Computed values

In the lab, Ni (Fm-3m) shows a mean surface energy of 1.94 J/m² (at melting point, in vacuum, zero creep). With EAM (force field), we obtain for the (111) surface of Ni (Fm-3m) (8.1 Å film) a surface energy of 1.44 J/m2.
Calculations on Si7Ge (R3) with Tersoff (force field) yield an energy of mixing from Si and Ge in the Ia-3 structure of 3.549 meV/atom.
Calculations on PdZrWS6 (Cm) with r²SCAN+rVV10 yield a density of states within about 0.4 eV of the Fermi level of 0.183 states/eV per atom.
Calculations on Mg4SnGeO4Se4 (Cm) with SevenNet-l3i5 (machine-learned potential) yield a highest zone-centre vibration of the computed cell of 739.9 cm⁻¹.
With GGA-PBE, we obtain for Ta2WPtSi3Ge (Pm) a density of states within about 0.4 eV of the Fermi level of 0.577 states/eV per atom.
Calculations on a neutral B antisite on the Ga site (B_Ga) in GaAlB2N4 (P3m1) (32-atom supercell, referenced to the pure elements) with GGA-PBEsol (remark: doubtful: it includes the strain energy of another functional's geometry) yield a formation energy of -3.03 eV.
Calculations on MgZnSe2 (P3m1) with GGA-PBE yield an electron effective mass of 0.14 m_e.
With HSE, we obtain for a (001) film of MgZnO2 (thickness: approx. 11 Å) a theoretical band gap of 2.98 eV.
In the lab, ZrSiS (P4/nmm) shows a = 3.546, c = 8.055 Å (tetragonal layered). Calculations on ZrSiS (P4/nmm) with r²SCAN yield a lattice constant a of 3.549 Å and a lattice constant c of 8.145 Å.
When the (110) surface of InP (F-43m) is measured, the electron affinity is 4.38 eV (single crystal, (110) face, photoelectric threshold minus gap). With r²SCAN, we obtain for the (110) surface of zinc-blende InP (F-43m) (4.2 Å film) an electron affinity of 3.53 eV.
With GGA-PBEsol, we obtain for the (101) surface of NaGaTe2 (I4/mcm) (7.8 Å film) an ionization potential of 4.99 eV.
With LDA, we obtain for CoNiSi4 (R-3m) (remark: doubtful: it includes the strain energy of another functional's geometry) a formation energy of -0.48 eV/atom.